{"compound": "ZnTiO3", "space_group": "P2_1/c, monoclinic", "method": "r2SCANh", "remark": "without LO-TO splitting", "highest-frequency Γ mode without LO–TO splitting [cm^-1]": 746}
{"compound": "HfZrO4", "space_group": "Cmmm, orthorhombic", "method": "PBE0", "remark": "without LO-TO splitting", "highest-frequency Γ mode without LO–TO splitting [cm^-1]": 796}
{"compound": "CeHf3Zr4O16", "space_group": "I-4m2, tetragonal", "method": "r2SCAN meta-GGA", "remark": "without LO-TO splitting", "highest-frequency Γ mode without LO–TO splitting [cm^-1]": 732}
{"compound": "Y2Sn3Te6", "space_group": "C2/m, monoclinic", "method": "r2SCAN+rVV10", "remark": "without LO-TO splitting", "highest-frequency Γ mode without LO–TO splitting [cm^-1]": 159}
{"compound": "wurtzite BAs", "method": "HSEsol", "remark": "without LO-TO splitting", "highest-frequency Γ mode without LO–TO splitting [cm^-1]": 733, "experiment": "BAs (zinc blende, F-43m): highest zone-centre phonon 698 cm⁻¹ (single crystal, 294 K, Raman spectroscopy)"}
{"compound": "LiBi3S5", "space_group": "P-1, triclinic", "method": "r2SCAN+rVV10", "remark": "without LO-TO splitting", "highest-frequency Γ mode without LO–TO splitting [cm^-1]": 281}
{"compound": "LiNiO2", "space_group": "Pmmn", "method": "r2SCAN+U", "remark": "without LO-TO splitting", "highest-frequency Γ mode without LO–TO splitting [cm^-1]": 651, "experiment": "LiNiO2 (R-3m): highest zone-centre phonon 545 cm⁻¹ (powder, Raman scattering)"}
{"compound": "WO3", "space_group": "I41md", "method": "r2SCAN+U", "remark": "without LO-TO splitting", "highest-frequency Γ mode without LO–TO splitting [cm^-1]": 1004}